Computed values

Compound  Symmetry  System  Method  Remark  Cell volume per atom [Å^3/atom]  measured
Mg2PCl  R3m  -  GGA-PBEsol  -  25  -
hexagonal ordered Si0.5Ge0.5  P63/mmc  -  GFN1-xTB (tight binding)  -  19  -
orthorhombic LiLa4AuO8  Cmmm  ε_[001] = +4.5%, uniaxial  PET-OMat-S (machine-learned potential)  -  15  unstrained LiLa4AuO8 (Cmmm): volume 14.80 Å³/atom (diffraction)
K2GeBr6  P21/c  -  PBE+D3(BJ)  -  31  -
copper monobromide-V  -  under 6 GPa pressure  PET-OMAD-S (machine-learned potential)  -  18  CuBr (F-43m) at ambient pressure: volume 23.09 Å³/atom (diffraction)
monoclinic Al2B3N3P2  Cm  -  r²SCAN  -  10  -
B1 indium mononitride  -  -  SCAN  -  13  InN (P63mc): volume 15.39 Å³/atom (diffraction)
hexagonal HCdOCl  P63mc  -  GGA-PBEsol  -  15  volume 14.87 Å³/atom (diffraction)
monoclinic KBiO2  C2/c  -  GGA-PBE  -  20  volume 18.92 Å³/atom (diffraction)
Pt2Ga3Sn  R3m  -  PET-MAD-S 1.6 (machine-learned potential)  -  19  -
orthorhombic Sr2GaAl2Ge  Pmm2  (100) plane strained biaxially by +0.75%  PET-OMat-S (machine-learned potential)  -  27  -
hexagonal HfTiWC  P-6m2  -  MACE-MPA-0 (machine-learned potential)  -  15  -
NbReS2Se2  P3m1  -  rev-vdW-DF2  -  20  -
tetragonal ordered Sc0.5Ga0.5NO4  P-4  -  GGA-PBEsol  -  12  -
B2 HfRu  Pm-3m  -  GGA-PBE  -  17  volume 16.77 Å³/atom (diffraction)
trigonal RuIrNi  P3m1  -  PET-OMat-S (machine-learned potential)  -  13  -
trigonal BiInGa2O6  P-3m1  -  SevenNet-l3i5 (machine-learned potential)  -  13  -
Au3In4Sn2  P3m1  -  r²SCAN  -  24  -
wurtzite mercury(II) sulfide  -  -  revPBE+D3  -  26  HgS (F-43m): volume 25.05 Å³/atom (diffraction)
monoclinic Al4GeO8  C2/m  -  GGA-PBEsol  -  10  -
zinc blende aluminum monophosphide  -  (110) plane strained biaxially by -1%  GGA-PBEsol  -  20  -
tetragonal Sr2TiMnO6  P4/mmm  ε_[100] = +2%, uniaxial  LDA  not the ground state  11  -
monoclinic Pb4ZnS2Te3  Cm  -  GGA-PBE  -  33  -
rhombohedral ordered Cd0.4Zn0.6S0.8Se0.2  R3m  (0001) plane strained biaxially by -1.2%  Stillinger-Weber (force field)  -  22  -
tetragonal ordered Sn0.25Si0.25Ge0.5  I-42d  ε_[001] = +1%, uniaxial  GFN1-xTB (tight binding)  -  25  -
tetragonal ScZnTlC2  P-4m2  under 5 GPa pressure  GGA-PBE  -  16  -
trigonal ordered In0.5Ga0.5Se0.75Te0.25  P3m1  -  PBE+D3(BJ)  -  28  -
monoclinic ordered Mg0.5Cd0.25Zn0.25O  Pm  (001) plane strained biaxially by +1.6%  r²SCAN  -  13  -
tetragonal HfWO5  I4mm  -  LDA  -  19  -
trigonal TiSi2C3  P3m1  under 20 GPa pressure  PET-MAD-S 1.6 (machine-learned potential)  -  10  -
hexagonal HfN (hafnium(III) nitride)  P-6m2  -  SevenNet-0 (machine-learned potential)  -  12  HfN (Fm-3m): volume 11.53 Å³/atom (diffraction)
monoclinic ZrGeO4 (zirconium orthogermanate)  P21/m  under 6 GPa pressure  MACE-MPA-0 (machine-learned potential)  -  11  ZrGeO4 (I41/a) at ambient pressure: volume 10.41 Å³/atom (diffraction)